Formula; Space group; Case; Functional; Remark; Cell volume per atom [Å³ per atom]; experiment
Sn4Cu3Ag9; Pm; biaxial ε_∥ = -3%, (010) plane; SevenNet-0 (machine-learned potential); -; 18.0; -
SnGaBa2As; P21/m; -; DFT-r2SCAN; -; 36.1; -
GaRu2Fe; Fm-3m; under 6 GPa pressure; DFT-PBEsol; -; 12.6; -
AlGa2NAs2; P-3m1; -; DFT-PBEsol; -; 15.4; -
FeSrSb2O6; R3; -; DFT-HSE06; doubtful: the run may have ended in a false, metastable or unconverged electronic or spin state; 15.1; -
Al5Ru; P-3m1; -; rev-vdW-DF2; -; 15.7; -
SiGe; Pmma; -; BLYP; -; 23.2; -
MnIn12; Im-3; -; DFT-r2SCAN; -; 25.0; -
LiH3N3C3Se3Cl; R3m; -; rev-vdW-DF2; -; 18.0; -
BiSrCs; P4/nmm; under 1 GPa pressure; PBEsol+D3(BJ); -; 42.7; -
InPt3Sc4; R-3m; -; OFR2; -; 18.5; -
Pb3Mg2S3Se2; Imm2; -; DFT-HSE06; -; 24.3; -
Ta16AlGa; C2/m; at 5 GPa; MACE-MPA-0 (machine-learned potential); -; 17.5; -
Ga3NiLa; I4mm; -; PET-OMat-S (machine-learned potential); -; 19.1; -
In4Te3; Pnnm; -4.5% biaxial strain in the (100) plane; DFT-PBEsol; -; 29.5; unstrained In4Te3 (Pnnm): volume = 31.62 Å³/atom (diffraction)
TiHf3C2S2; P-3m1; -; DFT-PBEsol; -; 13.9; -
Zn3S2Se; P-4m2; -; Stillinger-Weber (force field); -; 20.8; -
Pd2SrSi2; P4/nmm; -; DFT-HSE06; -; 18.5; -
Hg3MnSe4; P-43m; -; DFT-PBEsol; -; 27.6; -
Ga6As3P2Sb; Cm; [001] axis strained uniaxially by +3%; GFN1-xTB (tight binding); -; 25.7; -
TiZr3O8; P-43m; -; r2SCAN+rVV10; -; 10.9; -
C18H12F4; P-1; [010] axis strained uniaxially by -1%; r2SCAN+D3(BJ); -; 9.9; unstrained C18H12F4 (P-1): volume = 10.41 Å³/atom (183 K, diffraction)
Mn2Fe5Pd3; P2/m; -; DFT-PBEsol; doubtful; 12.2; -
altaite (PbTe); -; -; r2SCAN+rVV10; -; 34.3; volume = 33.90 Å³/atom (diffraction)